First-principles data

Calculations on Al2GaN3 (Imm2) with DFT-HSE06 yield a calculated E_g (direct) of 4.638 eV. Experiment gives Al2GaN3 (alloy, P63mc) a band gap of 4.87 eV (film, optical transmittance and reflectance).